| Compound | Symmetry | Case | expt. | Method | Remark | Result |
|---|---|---|---|---|---|---|
| Ga7AlAs8 | Cm | Ge substituting for As (site 6 of 6), 12.5% Ge | - | PBE | - | lattice constant a 14.08 Å; lattice constant b 8.154 Å; lattice constant c 7.096 Å; mean distance from the doped site to its 4 nearest neighbours 2.476 Å; change in volume per atom 0.421 % |
| Si₆GeC₅ | P31m | B_C center (site 1 of 2), 1/15 substitution | - | PBE | - | lattice constant a 5.603 Å; lattice constant c 5.361 Å; mean distance from the doped site to its 4 nearest neighbours 1.964 Å; change in volume per atom 0.990 % |
| pseudocubic cadmium indium selenide | - | Ga_Cd center, 1/4 substitution | - | PBEsol | - | lattice constant a 5.839 Å; lattice constant c 5.791 Å; mean distance from the doped site to its 4 nearest neighbours 2.447 Å; change in volume per atom -0.226 % |
| alpha-calcium pentafluoroaluminate | - | Ge_Al center, 1/4 substitution | - | PBE | - | lattice constant a 8.920 Å; lattice constant b 6.461 Å; lattice constant c 7.591 Å; mean distance from the doped site to its 6 nearest neighbours 2.013 Å; change in volume per atom 3.746 % |
| InSbS₂Te | - | two-dimensional structure | - | PBEsol | - | lattice constant a 3.941 Å; mean distance to the nearest neighbour 2.741 Å; height between the outermost atoms 6.392 Å; mean distance from S to its 3 nearest neighbours 2.698 Å |
| Mg₄AlSb | R3̄m | Pb_Mg center (10-fold site), 1/16 substitution | - | PBEsol | - | lattice constant a 4.701 Å; lattice constant c 23.82 Å; mean distance from the doped site to its 10 nearest neighbours 3.157 Å; change in volume per atom 1.343 % |
| Hf₂CN | C2 | - | - | PBE | - | lattice constant a 5.625 Å; lattice constant b 9.742 Å; lattice constant c 5.631 Å |
| PbSb2O6-type CaSb2O6 | P-31m | - | a = 5.241, c = 5.022 Å | r2SCAN | - | lattice constant a 5.259 Å; lattice constant c 5.040 Å; density 5.222 g/cm³; mean distance to the nearest neighbour 2.040 Å; mean distance from Sb to its 6 nearest neighbours 1.994 Å |
| manganese ditelluride (MnTe₂) | Fd3̄m | - | MnTe2 (Pa-3): density 6.15 g/cm³ (from lattice constant) | PBE | - | lattice constant a 10.92 Å; density 6.329 g/cm³; mean distance to the nearest neighbour 2.691 Å; shortest distance between two atoms 2.691 Å |
| SnGe₂SiO₈ | C2/m | Cl_O center (next to 2 Ge and 1 Si), x_Cl = 12.5% | - | r2SCAN | - | lattice constant a 9.760 Å; lattice constant b 5.887 Å; lattice constant c 4.924 Å; mean distance from the doped site to its 3 nearest neighbours 2.484 Å; change in volume per atom 19.92 % |
| Sn₂Si₄C₅Ge | P3m1 | - | - | PBE | - | lattice constant a 3.380 Å; lattice constant c 17.00 Å |
| Ga2Al2N3As | Cm | - | - | PBE | - | lattice constant a 12.51 Å; lattice constant b 3.379 Å; lattice constant c 5.893 Å |
| Hf₂MoWO₁₀ | Cm | Nb_Hf center (site 2 of 2), 1/4 substitution | - | r2SCAN | doubtful | lattice constant a 7.649 Å |
| Fe₃AlH | Pm3̄m | - | - | PBEsol | - | lattice constant a 3.649 Å |
| BaSrO₂ | P4/mmm | - | - | PBE | - | lattice constant a 3.844 Å; lattice constant c 5.429 Å |
| ScBiO3 | R3c | Fe substituting for Sc, 1 in 6 | - | PBE | - | lattice constant a 5.759 Å; lattice constant c 14.55 Å; mean distance from the doped site to its 6 nearest neighbours 2.098 Å; change in volume per atom -1.293 % |
| pentatantalum trisilicide (Ta₅Si₃) | Fmmm | Ge_Si center (10-fold site), 1/12 substitution | - | PBEsol | - | lattice constant a 9.203 Å; lattice constant b 9.212 Å; lattice constant c 11.82 Å; mean distance from the doped site to its 10 nearest neighbours 2.776 Å; change in volume per atom 0.326 % |
| NbW2Mo3C6 | P3m1 | B substituting for C (site 2 of 6), 16.7% B | - | r2SCAN | - | lattice constant a 2.926 Å; lattice constant c 17.47 Å; mean distance from the doped site to its 6 nearest neighbours 2.361 Å; change in volume per atom 1.887 % |
| K₂SbNbO₆ | Pmm2 | - | - | r2SCAN | - | lattice constant a 3.978 Å; lattice constant b 7.931 Å; lattice constant c 4.009 Å |
| CuPt | P4/mmm | - | - | PBE | - | lattice constant a 2.758 Å; lattice constant c 10.92 Å |
| In₂Al₂As₃Sb | R3m | - | - | PBEsol | - | lattice constant a 4.226 Å; lattice constant c 41.72 Å |
| omega-phase titanium | - | - | a = 4.625, c = 2.813 Å (ω, hP2, metastable, decompressed); Ti (α, hexagonal, P63/mmc): density 4.5 g/cm³ | PBEsol | - | lattice constant a 4.513 Å; lattice constant c 2.796 Å; density 4.833 g/cm³; mean distance to the nearest neighbour 2.669 Å; shortest distance between two atoms 2.606 Å |
| Pb₄SnSe₅ | C2/m | Li_Pb center (site 1 of 2), 1/12 substitution | - | PBEsol | - | lattice constant a 7.396 Å; lattice constant b 4.243 Å; lattice constant c 17.56 Å; mean distance from the doped site to its 6 nearest neighbours 2.913 Å; change in volume per atom -2.244 % |
| TiNbRu₂ | P4/mmm | Au_Ru center, 1/16 substitution | - | PBEsol | - | lattice constant a 4.394 Å; lattice constant c 3.104 Å; change in volume per atom 1.055 % |